Within r2SCAN, ZnAuTa2 in P4mm, #99 is found to have a mean atoms-in-molecules (AIM) basin volume for Ta of 17.0 Å3, a mean atoms-in-molecules (AIM) basin volume for Au of 19.3 Å3 and a mean atoms-in-molecules (AIM) basin volume for Zn of 13.7 Å3.
Within r2SCAN+U, Sc2CoO4 in Fd-3m, #227 is found to have an absolute value of the nuclear quadrupole coupling constant of scandium of 5.10 MHz, a max. NQR freq. (Sc) of 1.09 MHz, a principal EFG component Vzz at the O site of 3.61 ×10²¹ V/m², an electric field gradient asymmetry η at the oxygen nucleus of 0.00, an absolute value of the nuclear quadrupole coupling constant of oxygen of 2.23 MHz and a max. NQR freq. (O) of 0.670 MHz.
Fr2KCmF6 in I4/m, #87 was studied in r2SCAN, where its formation enthalpy equals -3.44 eV/atom.
Within r2SCAN+rVV10, AlSeBr7 in Pc is found to have an average volume per atom of 33.5 Å³ per atom. Experimentally, it has a volume of 34.65 Å³/atom (diffraction).
MnCrB2 in Amm2, #38 was studied in r2SCAN, where its highest spin moment in any atom-centred sphere equals 2.35 μ_B.
Ba2Ag5In5 in Amm2 was studied in r2SCAN, where its average partial charge on barium by Bader partitioning equals 1.29 e, its average partial charge on silver by Bader partitioning equals -0.50 e and its average partial charge on indium by Bader partitioning equals -0.01 e.
Within r2SCAN, SnPd2Y2 in P4/mbm, #127 is found to have a calculated band gap Eg of 0.00 eV.
Within r2SCAN+U, SnMnLaSrO6 in P1, #1 is found to have a hole mass 8° off [110] of 0.52 mₑ and a mh* perpendicular to that direction of 2.1 mₑ.
Within r2SCAN, elpasolite-type N2H8NaInF6 is found to have a bulk elastic modulus of 51 GPa.
Within r2SCAN, V2ZrB6 in P6/mmm, #191 is found to have a magnetic moment of 0.00 μB/atom.
Pt3PdSrB in P6/mmm, #191 was studied in r2SCAN, where its N_4d(EF) of Sr in states/(eV·Sr atom) equals 0.16, its N_4d(EF) of Pd in states/(eV·Pd atom) equals 0.46, its N_5d(EF) of Pt in states/(eV·Pt atom) equals 0.35 and its N_2p(EF) of B in states/(eV·B atom) equals 0.20.
Within r2SCAN, AlTa4P in P4/mcc, #124 is found to have a bare Drude plasma energy of 2.53 eV, a minimum principal-axis bare plasma energy ħω_p,min of 2.45 eV, a lowest plasmon excitation energy of 20.91 eV, an opaque-surface solar absorptance α_sol of 43 %, a daylight transmission at 10 nm thickness of 18 % and a width of the photon-energy range with hyperbolic dispersion of 0.00 eV.